Within r²SCAN, rock-salt CaO in Fm-3m (+1.5% uniaxial strain along [110]) (remark: without LO-TO splitting) is found to have a highest zone-center phonon of 300 cm-1. Measurements on unstrained CaO (Fm-3m) find a highest zone-centre phonon of 311 cm⁻¹.